Simulation summary

| compound | symmetry | method | remark | volume [Å^3/atom] | measured |
|---|---|---|---|---|---|
| Rb3MoSe4 | I-43m | MACE-MPA-0 (machine-learned potential) | - | 36.7 | - |
| trigonal intermetallic Ni$_{2}$Ga$_{2}$Al | P$\bar{3}$m1 | MACE-MPA-0 (machine-learned potential) | - | 14.0 | - |
| FePt4 | I4/m | r2SCAN | - | 14.8 | - |
| monoclinic Zr$_{4}$NiPtGe$_{2}$Si$_{2}$ | Cm | vdW-DF3-opt2 | - | 16.9 | - |
| monoclinic intermetallic MgAg$_{5}$Ga$_{6}$ | C2/m | r2SCAN+D3(BJ)-ATM | - | 17.0 | - |
| orthorhombic intermetallic MgNi$_{3}$PdAg$_{4}$ | Imm2 | BEEF-vdW | - | 15.6 | - |
| rhombohedral V$_{3}$PtS$_{7}$Te | R3m | r2SCAN | - | 19.5 | - |
| monoclinic barium calcium ruthenium oxide (BaCaRu$_{3}$O$_{10}$) | Cm | PBEsol | doubtful | 13.1 | - |
| cubic yttrium iron fluoride (YFeF$_{6}$) | Fm$\bar{3}$m | PET-OMat-S (machine-learned potential) | - | 17.7 | - |
| body-centered cubic Ta | - | PET-MAD-S 1.6 (machine-learned potential) | - | 18.1 | volume = 18.01 Å³/atom (diffraction) |
| In8Al4P6Sb5As | Cm | r2SCAN | - | 27.8 | - |
| BaPbZr2O6 | Fm-3m | PBEsol | - | 14.4 | - |